Simulation summary

## Ni<sub>2</sub>YLaO<sub>6</sub> (space group R3, no. 146)
r²SCAN+U results
crystal density: 6.65 g/cm3
formation energy ΔE<sub>cp</sub> relative to the most competing phases: 27 meV per atom

## Rb2BeCo2O4 (space group P42/nnm)
DFT (r2SCAN) results
formation energy: -1.6 eV/atom

## Rb<sub>2</sub>BaO<sub>4</sub> (space group I-42d, no. 122)
DFT (r2SCAN) results
magnetic moment: 0.0 μB per atom

## MgSiH<sub>2</sub>F<sub>8</sub> (space group P-1, no. 2)
r²SCAN+rVV10 results
magnetic moment: 0.0 μB per atom

## NiAs-type CrSe (space group P6<sub>3</sub>/mmc, no. 194)
r²SCAN+rVV10 results
formation energy: -0.7 eV/atom

## AgKF<sub>2</sub> (space group Fd-3m, no. 227)
DFT (r2SCAN) results
crystal density: 4.63 g/cm3
energy of cohesion: 3.39 eV/atom

## Sn<sub>4</sub>AgCs<sub>3</sub> (space group Ama2, no. 40)
DFT (PBE) results
crystal density: 4.28 g/cm3
formation energy ΔE<sub>cp</sub> relative to the most competing phases: 54 meV per atom
energy of cohesion: 2.42 eV/atom

## VMnB4 (space group P6mm)
DFT (r2SCAN) results
remark: the magnetic order is undecided
maximum local magnetic moment: 3.09 μB
saturation magnetization: 0.19 T
magnitude of the spin polarisation P at the Fermi energy: 14 %
energy of the lowest non-ferromagnetic order relative to the ferromagnetic state: -99 meV per magnetic atom

## RbLaHf2O6 (space group Amm2)
HSEsol results
computed lowest direct bandgap: 5.19 eV
crystal density: 8.19 g/cm3

## CrBe<sub>2</sub>F<sub>6</sub> (space group C2/m, no. 12)
r²SCAN+U results
crystal density: 2.47 g/cm3
formation energy ΔE<sub>cp</sub> relative to the most competing phases: 49 meV per atom

## VNi<sub>2</sub>LiO<sub>4</sub> (space group P-1, no. 2)
r²SCAN+U results
formation energy: -1.8 eV/atom

## InTl<sub>2</sub>LiF<sub>6</sub> (space group Fm-3m, no. 225)
r²SCAN+rVV10 results
crystal density: 7.43 g/cm3
formation energy ΔE<sub>cp</sub> relative to the most competing phases: -15 meV per atom
energy of cohesion: 4.02 eV/atom

## monoclinic Na3ScMoO5 (space group C2/m)
DFT (r2SCAN) results
maximum local magnetic moment: 1.03 μB
saturation magnetization: 0.00 T
energy of the lowest non-ferromagnetic order relative to the ferromagnetic state: -22 meV per magnetic atom

## LaLi<sub>6</sub>Ge<sub>2</sub> (space group R-3m, no. 166), NM calculation
r²SCAN+rVV10 results
formation energy: -0.4 eV/atom

## InKTe<sub>2</sub> (space group I4/mcm, no. 140)
hybrid DFT (HSE06) results
computed E<sub>g</sub>: 1.8 eV

## SnZr<sub>2</sub>O<sub>2</sub>Se<sub>4</sub> (space group P-3m1, no. 164)
r²SCAN+rVV10 results
magnetic moment: 0.0 μB per atom

## Ta<sub>2</sub>AlFeO<sub>8</sub> (space group P2/m, no. 10)
r²SCAN+U results
mean atomic volume: 11 Å^3/atom

## SrV4O10 (space group C2/m)
r²SCAN+U results
crystal density: 3.20 g/cm3
formation energy ΔE<sub>cp</sub> relative to the most competing phases: 53 meV per atom

## PtThGe (space group P6<sub>3</sub>mc, no. 186)
r²SCAN, from the Fermi surface results
average plasma frequency: 1.77 eV

## SbBO3 (space group R3c)
r²SCAN+D4 results
computed E<sub>g</sub> (freestanding monolayer): 4.65 eV

## ReNiCs<sub>2</sub>O<sub>6</sub> (space group P-1, no. 2)
r²SCAN+U results
mean atomic volume: 21 Å^3/atom

## CrLiSiO<sub>4</sub> (space group Cmcm, no. 63), element: Li
r²SCAN+U results
E<sub>hull</sub> after complete Li extraction: 177 meV per atom

## Ni<sub>12</sub>Mg<sub>2</sub>P<sub>7</sub> (space group P-6, no. 174)
DFT (r2SCAN) results
magnetic moment: 0.0 μB per atom

## Cs2O (space group I422)
DFT (PBE) results
mean atomic volume: 32 Å^3/atom
experiment: Cs2O (R-3m): volume = 33.10 Å³/atom (diffraction)

## BaCaSnS4 (space group I-4)
DFT (PBE) results
mean atomic volume: 30 Å^3/atom

## defect chalcopyrite Ga<sub>2</sub>CdTe<sub>4</sub> (space group I-4, no. 82)
DFT (r2SCAN) results
magnetic moment: 0.0 μB per atom

## MnCr<sub>2</sub>B<sub>3</sub> (space group Cmcm, no. 63)
DFT (PBE) results
magnetic moment: 0.3 μB per atom

## BaSbO<sub>2</sub>Cl (space group Cmcm, no. 63)
DFT (PBE) results
formation energy: -2.1 eV/atom

## CdLu<sub>2</sub>O<sub>4</sub> (space group Fd-3m, no. 227)
hybrid DFT (HSE06) results
computed E<sub>g</sub>: 3.8 eV

## CsNa2NbSe4 (space group I-42m)
DFT (PBE) results
computed lowest direct bandgap: 1.70 eV

## Mn5O8 (space group R-3m), double counting: following, kelvin: 600
PBEsol+DMFT at 600 K results
DMFT magnetic-ion character of the band-edge states (lesser of the two edge values, 0 if there is no gap or a broad band defines it): 53 %

## VNa<sub>2</sub>F<sub>4</sub> (space group Cmmm, no. 65)
r²SCAN+U results
E<sub>AFM</sub> − E<sub>FM</sub> at the same geometry: -6.5 meV per magnetic atom
Δ(E_↑↓ − E_↑↑) per 1% increase in cell volume: 0.70 meV per magnetic atom
excess volume ΔV/V of the FM configuration over the antiparallel configuration: 0.30 %
FM/AFM ratio of local magnetic moment magnitudes: 1.00
unsigned change in the stabilisation energy of parallel over antiparallel spins under +1% volumetric strain: 0.70 meV per magnetic atom
magnitude of the volume change needed to make the two magnetic orders degenerate: 6.7 %